Simulation summary

HgZnSe2 [P3m1, No. 156] | HSE03 | theoretical E_gap: 0.6 eV
niobium(V) oxide [P2_1/m, No. 11] | HSE06@PBE | theoretical E_gap: 4.6 eV; vs lab value: Nb2O5 (phase not stated): band gap 3.48 eV
In6PAs5 [P3m1], -2.4% biaxial strain in the (0001) plane | r2SCAN+D3(BJ)-ATM | theoretical E_gap: 0.3 eV
SnMoS4 [P2_1/m, No. 11] | vdW-DF-C09 | theoretical E_gap: 0.0 eV
WRuP2Br2 [P-6m2, No. 187] | PBEsol | theoretical E_gap: 0.0 eV
AuC6 [P6/mmm, No. 191] | LDA+SOC | theoretical E_gap: 0.0 eV
Ga4Se3S [P3m1, No. 156] | HSE06 | theoretical E_gap: 1.7 eV
InGaS2 [P-6m2], -1.2% uniaxial strain along [0001] | PBE+D3(BJ) | theoretical E_gap: 0.9 eV
SiGe [P-6m2, No. 187], -0.8% [11-20] uniaxial strain | PBE (remark: doubtful: the gap is so narrow that the bands may be crossed or inverted) | theoretical E_gap: 0.1 eV; vs lab value: Si0.5Ge0.5 (alloy, amorphous): optical gap 1.45 eV (film, hydrogenated a-Si,Ge:H, about 50 at.% Ge, glow discharge, Tauc plot)
Sn2GeSiO8 [Cmmm, No. 65] | PBE0@PBE | theoretical E_gap: 4.0 eV
WVN2 [Pmm2], on the lattice of NbVN2 | PBEsol | theoretical E_gap: 0.0 eV
tin monoselenide, 2D sheet | HSE06 | theoretical E_gap: 2.9 eV
AlB3N2P2 [Pmm2, No. 25] | HSE06@PBE | theoretical E_gap: 1.1 eV
titanium monosilicide [Cmcm, No. 63] | PBEsol | theoretical E_gap: 0.0 eV; vs lab value: TiSi (Pnma): band gap 0 eV (metallic, no gap)
Pd3Cu3Sn2 [R-3m, No. 166] | WC | theoretical E_gap: 0.0 eV
Pb2HfZrO6 [P4/mmm, No. 123], lattice parameters set to Pb2HfTiO6 values | PBE | theoretical E_gap: 2.4 eV
Pb2HfTiO6 [I4mm, No. 107], +1% equibiaxial strain in (100) | GLLB-SC | theoretical E_gap: 4.0 eV
CoCu2 [P-3m1, No. 164] | revPBE | theoretical E_gap: 0.0 eV
Y3Sc2GaN6 [P3m1, No. 156] | HSE06 | theoretical E_gap: 1.3 eV
Li3Al2 [R-3m], on the lattice of Li3In2 | optB88-vdW | theoretical E_gap: 0.0 eV
MgGeO2 [Cmc21] | vdW-DF-cx | theoretical E_gap: 1.7 eV
Pb3Si5 [Pmm2, No. 25], -1% [100] uniaxial strain | r²SCAN | theoretical E_gap: 0.0 eV
In2GaN3 [P3m1, No. 156] | PBEsol+D3(BJ) (remark: doubtful: the gap is so narrow that the bands may be crossed or inverted) | theoretical E_gap: 0.0 eV
lithium tantalate [R-3c, No. 167] | HSE06@PBE | theoretical E_gap: 5.1 eV; vs lab value: LiTaO3 (R3c): band gap 4.71 eV (UV absorption edge)